Simulation summary

According to GW (G0W0 from r2SCAN), Pb2Nb2O7 in C2/m has a calculated E_g^dir of 4.493 eV.
At the r2SCAN+D3(BJ)-ATM level, Y2SiMoO8 in I-4 (-1.2% (001) biaxial strain) shows a lowest zone-center optical phonon frequency (negative if imaginary) of 78.50 1/cm, an average high-frequency dielectric constant of 4.309, a static refractive index n(0) averaged over directions of 2.076 and an optical anisotropy Δn (n_e − n_o) of -0.081.
At the PET-MAD-S 1.6+D3(BJ) (machine-learned potential) level, Li2MgZnN2 in R3m shows a formation enthalpy of -0.69 eV atom⁻¹.
According to r2SCAN, AuSnSb in P213 has a lattice constant a of 6.687 angstrom, a theoretical density of 9.716 g/cc and a mean nearest-neighbor separation of 2.774 angstrom.
According to Stillinger-Weber (force field), Zn2Hg2SSe2Te in Pmm2 has a Voigt–Reuss–Hill shear modulus of 24.59 GPa, an E_VRH of 65.38 GPa, a highest Gamma-point phonon wavenumber of the calculated cell of 411.9 1/cm, a mixing energy relative to Hg4SSe2Te and Zn4SSe2Te in the Pmm2 structure of 16.35 meV/atom, a Poisson's ratio from the Hill-averaged bulk and shear moduli of 0.330 and an aggregate compressional wave velocity V_P of 3.769 km s⁻¹.
At the HSE06 level, Na2CdF6 in Fm-3m (remark: without LO-TO splitting) shows a top zone-centre optical mode of 510 1/cm.
According to r2SCAN, Li2Ga in Cmcm (+1% uniaxial strain along [010]) has a lowest zone-center optical phonon frequency (negative if imaginary) of 74.28 1/cm.
According to r2SCAN, RbNa4CuO2Se in P4/mmm has a formation enthalpy of -1.20 eV atom⁻¹.
According to r2SCAN, SrZnOTe in P63mc has an average lattice thermal conductivity at 300 K of 4.892 W/(m·K), a κ_L perpendicular to c at 300 K of 6.169 W/(m·K), a lattice thermal conductivity κ_L along c at 300 K of 2.338 W/(m·K) and a Tr(κ_L)/3 at 300 K with zero isotopic mass variance of 4.979 W/(m·K).
At the r2SCAN level, Zn2ScIn3O8 in R-3m shows a hole conductivity effective mass (directional harmonic mean) of 1.315 m0.
At the PET-OMAD-S (machine-learned potential) level, Pd4Te7Se in P3m1 shows a cell volume per atom of 23.2 A^3/atom.
According to PET-OMAD-S (machine-learned potential), Mg2Zn2S3Se in R3m has a formation enthalpy of -1.07 eV atom⁻¹.
According to PET-OMat-S+D3(BJ) (machine-learned potential), Zn2Ge2P3Sb in C2 has a Voigt–Reuss–Hill shear modulus of 41.18 GPa, an E_VRH of 103.6 GPa, a Poisson's ratio from the Hill-averaged bulk and shear moduli of 0.258, an aggregate compressional wave velocity V_P of 5.174 km s⁻¹, a v_t (polycrystal) of 2.957 km s⁻¹ and an elastic-constant Debye temperature T_D of 351.1 K.
At the HSE06 level, Ag2ZnSiS4 in Pc (+1.5% (010) biaxial strain) shows a calculated band-gap energy of 2.83 eV. Measurements on unstrained Ag2ZnSiS4 (Pc) find an optical gap of 3.28 eV (at an unstated temperature, by diffuse reflectance spectroscopy).
At the DD-RSH-CAM level, Ir2SbAsSe2 in P21 shows a calculated band-gap energy of 1.63 eV.
At the HISS+SOC level, InAl3P2SbAs in Amm2 (at p = 3 GPa) shows a calculated E_g^dir of 0.937 eV.
At the BEEF-vdW level, CuAgCdGeS3Se in P1 shows a formation enthalpy of -0.39 eV atom⁻¹.
At the rVV10 level, CBrN in Pmmn (remark: without LO-TO splitting) shows a top zone-centre optical mode of 2163 1/cm. Experimentally, CBrN (Pmmn) has a highest zone-centre phonon of 2190 cm⁻¹ (polycrystal, 78 K, Raman).
According to HSE06, Sc3Ru2Al in P4/mmm has an electronic DOS in a window of about ±0.2 eV centered on the Fermi energy of 0.367 states/eV per atom.
According to Stillinger-Weber (force field), Cd2HgS3 in P63mc has a cell volume per atom of 24.9 A^3/atom.
At the rSCAN level, BaSrLaRuO6 in R3 (remark: not the ground state; doubtful: it includes the strain energy of another functional's geometry) shows a formation enthalpy of -2.67 eV atom⁻¹.
According to HSEsol, WVTe4 in R3m has a calculated band-gap energy of 0.39 eV.
At the PBEsol level, NbN in I41md (-1.2% (001) biaxial strain) shows a cell volume per atom of 10.5 A^3/atom. In experiments on unstrained NbN (Fm-3m), the volume is 10.47 Å³/atom (diffraction).
At the PET-OMAD-S (machine-learned potential) level, Ti2ZrAl5 in I4/mmm shows a Voigt–Reuss–Hill shear modulus of 73.77 GPa, an E_VRH of 178.8 GPa, an elastic stiffness coefficient c11 of 174.8 GPa, an elastic stiffness coefficient c12 of 61.40 GPa, an elastic stiffness coefficient c13 of 70.74 GPa and an elastic stiffness coefficient c33 of 177.2 GPa.
According to SevenNet-0 (machine-learned potential), In2B2O4SeS in Cm (remark: without LO-TO splitting) has a top zone-centre optical mode of 1403 1/cm.
According to evGW@r2SCAN, Zr3SSe5 in P3m1 (at p = 2 GPa) has a calculated E_g^dir of 1.714 eV.
According to LDA, Nb2Ru3In in P4/mmm has a calculated band-gap energy of 0.00 eV.
According to MACE-MPA-0 (machine-learned potential), La2Rh4NiPdB2 in I4/mmm (under uniaxial strain of -1.5% in the [001] direction) has a lowest zone-center optical phonon frequency (negative if imaginary) of 33.26 1/cm.
At the LDA level, Mg3NBi in Pm-3m shows a formation enthalpy of -0.68 eV atom⁻¹.
According to HSE06, Ag2ScGaSSe3 in P1 has a calculated band-gap energy of 2.49 eV.
At the PBEsol level, Pb3CdTe3S in Pmmm shows a formation enthalpy of -0.36 eV atom⁻¹.
At the WC level, V6AlZn in Pm-3 (remark: doubtful: it includes the strain energy of another functional's geometry) shows a formation enthalpy of -0.06 eV atom⁻¹.